| Formula | Symmetry | Theory | Remark | Result | lab value |
|---|---|---|---|---|---|
| ZnAu6Mg2 | P42/mnm, tetragonal | DFT-r2SCAN | - | colour parameter L* 91; color coordinate a* 0.00; b* (CIELAB color) 8; chroma (C*ab) 8 | - |
| Sn2Cu5Mn | P4/mmm, tetragonal | DFT-r2SCAN | - | average Bader volume of Mn 12.3 Å^3; average Bader volume of Cu 13.2 Å^3; average Bader volume of Sn 18.7 Å^3 | - |
| GaInPdSr | R3m, rhombohedral | DFT-r2SCAN | - | Sr 4d partial density of states at the Fermi level per eV per Sr atom 0.54; Pd 4d partial density of states at the Fermi level per eV per Pd atom 0.28; In 5s partial density of states at the Fermi level per eV per In atom 0.049; In 5p partial density of states at the Fermi level per eV per In atom 0.52; Ga 4s partial density of states at the Fermi level per eV per Ga atom 0.079; Ga 4p partial density of states at the Fermi level per eV per Ga atom 0.58 | - |
| TaCrMn | Imma | DFT-r2SCAN | - | average Bader volume of Ta 15.5 Å^3; average Bader volume of Cr 12.5 Å^3; average Bader volume of Mn 13.1 Å^3 | - |
| Nb2TiC2 | C2/c, monoclinic | DFT-r2SCAN | - | average QTAIM charge of Ti 1.51 e; average QTAIM charge of Nb 1.23 e; average QTAIM charge of C -1.98 e | - |
| CuLa3SiSe7 | P63, hexagonal | r2SCAN+rVV10 | - | modulus of the copper nuclear quadrupole coupling e²Qq/h 37.1 MHz; highest NQR transition frequency for Cu 18.6 MHz; EFG Vzz (Si) -0.67 ×10²¹ V/m²; asymmetry parameter η of the Si EFG tensor 0.00 | - |
| Si2Te | Cmcm | r2SCAN+rVV10 | - | single-crystal elastic constant C44 31.2 GPa; single-crystal elastic constant C55 16.9 GPa; single-crystal elastic constant C66 6.1 GPa | - |
| InAuTi6 | Pm-3, cubic | DFT-r2SCAN | metallic, and in good metals electrons carry most of the heat | ratio of bulk modulus to shear modulus 1.74; longitudinal wave velocity 5.53 km s⁻¹; shear wave velocity 3.15 km s⁻¹; Debye velocity 3.50 km s⁻¹; Debye temperature 404 K; glass limit of κ_lat 0.99 W/m·K | - |
| Mn2LaSrO6 | Imm2, orthorhombic | r2SCAN+U | - | lanthanum 5d occupation number per atom 1.1; normalized first moment of the occupied La 5d projected density of states about EF -3.85 eV; lanthanum 4f occupation number per atom 0.2; normalized first moment of the occupied La 4f projected density of states about EF -2.91 eV; manganese 3d occupation number per atom 4.8; normalized first moment of the occupied Mn 3d projected density of states about EF -4.48 eV | - |
| Zr3Fe4Ge2 | P-62m | DFT-r2SCAN | - | EFG Vzz (Zr) -0.80 ×10²¹ V/m²; asymmetry parameter η of the Zr EFG tensor 0.38; modulus of the zirconium nuclear quadrupole coupling e²Qq/h 3.40 MHz; highest NQR transition frequency for Zr 0.993 MHz; EFG Vzz (Ge) -1.49 ×10²¹ V/m²; asymmetry parameter η of the Ge EFG tensor 0.31 | - |
| Sc2CaS3 | P-3m1, trigonal | DFT-r2SCAN | - | reflectance trough wavelength 430 nm; minimum reflectance of the dip 5 % | - |
| K2RuO6H6 | P-1, triclinic | DFT-r2SCAN | - | energy above hull (E_hull) 5 meV per atom; cohesion energy 3.88 eV/atom; mass density 3.12 g/cm^3 | - |
| ordered Cs1.5Rb0.5NaAs | P3m1, trigonal | r2SCAN+rVV10 | - | average volume per atom 38.1 Å³/atom | - |
| ReNa2KCs2O6 | C2/m, monoclinic | DFT-r2SCAN | - | average QTAIM charge of Cs 0.84 e; average QTAIM charge of K 0.85 e; average QTAIM charge of Na 0.87 e; average QTAIM charge of Re 3.08 e; average QTAIM charge of O -1.22 e | - |
| MoZnCsF6 | Imma, orthorhombic | r2SCAN+U | - | net magnetization 0.23 T | - |
| PdSr | Pnma, orthorhombic | DFT-r2SCAN | - | (ρλ)_max (worst transport axis) 159 ×10⁻¹⁶ Ω m² | - |
| TiPd2Bi | P4/mmm | DFT-r2SCAN | - | hyperbolic window width 0.00 eV; avg. Im ε_inter for λ from 800 to 2500 nm 24 | - |
| Al2Y4S | C2/m, monoclinic | DFT-r2SCAN | - | single-crystal elastic constant C44 51.6 GPa; single-crystal elastic constant C55 45.0 GPa; single-crystal elastic constant C66 67.2 GPa; single-crystal elastic constant C15 4.5 GPa; single-crystal elastic constant C25 6.3 GPa; single-crystal elastic constant C35 -2.5 GPa | - |
| Mg14NiAlO16 | Pmmm | r2SCAN+U | - | single-crystal elastic constant C44 136 GPa; single-crystal elastic constant C55 138 GPa; single-crystal elastic constant C66 155 GPa | - |
| Mn4Ni2GeSi | P-4m2 | DFT-r2SCAN | - | magnetization M 0.08 Bohr magnetons per atom | - |
| Al3AgY4 | P4/mmm, tetragonal | DFT-r2SCAN | - | EFG Vzz (Ag) -1.58 ×10²¹ V/m²; asymmetry parameter η of the Ag EFG tensor 0.00 | - |
| CsTmP4O12·6H2O | C2/c, monoclinic | DFT-HSE06 | 4f levels left out | calculated bandgap energy 7.44 eV | - |
| AgNa2PS4 | Pmn21, orthorhombic | r2SCAN shifted to the HSE06 gap | - | RI at 589 nm (along a) 2.34; refractive index n along [010] at λ = 589 nm 2.23; refractive index at 589 nm for light polarized along c 2.26 | - |
| inverse Heusler GaCoFe2 | - | DFT-r2SCAN | - | average volume per atom 11.8 Å³/atom | GaCoFe2 (Fm-3m): volume = 11.99 Å³/atom (diffraction) |